When undoped MgSe (zincblende, F-43m) is measured, the band gap is 4.0 eV. At the r²SCAN level, Ga substituting for Mg in rock-salt MgSe in Fm-3m (1 in 16) shows a theoretical largest eigenvalue gap in the neighborhood of the Fermi level of 0.640 eV and a theoretical HOMO-LUMO gap of 0.000 eV.

At the MACE-MPA-0 (machine-learned potential) level, EuRhSi₃ in #107 shows a heat of formation of -0.7 eV atom⁻¹.

According to r2SCAN+SOC, a Re-for-Ge substitution in A15 Mo₃Ge (1 in every 8 substituted) has a density of states within about 0.4 eV of the Fermi energy of 0.580 states/eV per atom.

In experiments on Sr2FeO3Cl (P4/nmm), the ordered moment is 3.93 μB (for Fe, at 4 K, by neutron diffraction, on a powder). At the HSE06 level, Sr₂FeO₃Cl in #129 shows a maximum local spin moment of 4.158 Bohr magnetons.

As measured, SnSe (Pnma) has a refractive index of 3.595 (long-wavelength limit, n infinity). At the mBEEF level, SnSe in #11 shows an E_onset (α = 10 μm⁻¹) of 1.074 eV, a reflectance at 589 nm of 57.15 %, a refractive index at 589 nm of 4.649, an imaginary refractive index (589 nm) of 3.388, a refractive index at 193 nm of 0.814 and an imaginary refractive index (193 nm) of 1.929.

At the WC level, an Al-for-Mg substitution in Mg₂TiIn₃S₈ in #166 (1 in every 4 substituted) (remark: doubtful: it includes the strain energy of another functional's geometry) shows an energy of substitution of 1.1 eV.

According to r²SCAN, a neutral Zr vacancy (site 1 of 2) in Zr₂GaN in #160 (28-atom host supercell) has a density of states within about 0.4 eV of the Fermi energy of 0.375 states/eV per atom.

According to LDA, a neutral Rb vacancy in RbO₈ in #123 (O-rich case, periodic cell with 36 atoms) (remark: doubtful: it includes the strain energy of another functional's geometry) has an E_form of -1.9 eV.

At the PBEsol level, the (11-20) surface of CsScS2 in P63/mmc (9.6 Å film) shows a theoretical bandgap of 1.6 eV.

At the r²SCAN level, the CaLaPdAu (1 1 0) surface in #216 (t_film = 5.1 Å) shows an average nearest-neighbour interatomic distance of 2.848 Å, an extent of the slab's atomic coordinates along the surface normal of 2.856 Å and a shortest nearest-neighbor distance of 2.772 Å.

According to PET-OMat-S (machine-learned potential), Pd8CuGe2 in Immm has a Hill shear modulus of 44.19 GPa, an isotropic Young's modulus in the Voigt–Reuss–Hill (VRH) scheme of 120.8 GPa, a Poisson's ratio (Hill) of 0.366, a longitudinal sound velocity v_l (polycrystalline) of 4.462 km/s, an isotropic aggregate V_S of 2.050 km/s and a θ_D from elastic constants of 277.5 K.

At the vdW-DF3-opt2 level, the Ag₄Sn (1 0 1) surface in #87 (t_film = 10.6 Å) shows a vacuum work function of 4.5 eV.

According to PBEsol, neutral antisite Fe on the Mo sublattice in CsFeMo₂O₈ in #147 (36-atom host supercell) (remark: not the ground state) has a cell spin magnetic moment of 17 Bohr magnetons and a maximum local spin moment of 3.760 Bohr magnetons.

According to rVV10, Te substituting for Se (site 2 of 7) in V2Pt2SSe7 in Pm (1 in 14) has a density of states within about 0.4 eV of the Fermi energy of 0.473 states/eV per atom, a spin polarization P close to the Fermi level of 42.56 %, a cell spin magnetic moment of 3.456 Bohr magnetons and a maximum local spin moment of 1.032 Bohr magnetons.

According to HISS, the (110) surface of LiGaSi in F-43m (16.4 Å film) has a conduction band minimum below the vacuum level of 4.1 eV.

At the TPSS level, W substituting for Ga in alpha-AgGaO2 in R-3m (1 in 7) (remark: doubtful: the moment doesn't fit the electron count, so bands are partly filled on this k-mesh) shows a cell spin magnetic moment of 2.344 Bohr magnetons and a maximum local spin moment of 1.740 Bohr magnetons.

At the r2SCAN+SOC level, the Zr₂AgAl₂ (1 0 0) surface in #127 (t_film = 16.6 Å) shows a density of states within about 0.2 eV of the Fermi energy of 0.504 states/eV per atom.

According to r²SCAN, the La₂CoPtGe₄ (0 1 0) surface in #38 (t_film = 6.4 Å) has a vacuum work function of 3.8 eV.

According to MS-B86bl, the ScHfCu (1 1 0) surface in #107 (t_film = 11.1 Å) (remark: doubtful: it includes the strain energy of another functional's geometry) has a surface energy γ of 1.4 J m⁻².

At the TM level, the (010) surface of LiAuP2 in C2/m (14.5 Å film) shows a vacuum work function of 4.9 eV.

At the r²SCAN level, In₂AgAuAs₄ in #2 shows a density of states within about 0.4 eV of the Fermi energy of 0.255 states/eV per atom.

According to HSE06+D3, SbAs₃Se₆ in #26 has a theoretical bandgap of 1.0 eV.

According to HSEsol, a neutral O vacancy (site 1 of 5) in ZnTe₂V₂O₁₀ in #2 (30-atom host supercell) (remark: doubtful) has a theoretical largest eigenvalue gap in the neighborhood of the Fermi level of 2.019 eV.

At the M06-SX level, a neutral Te vacancy (site 1 of 4) in Hg₃SeTe₂ in #156 (36-atom host supercell) shows a theoretical HOMO-LUMO gap of 0.062 eV.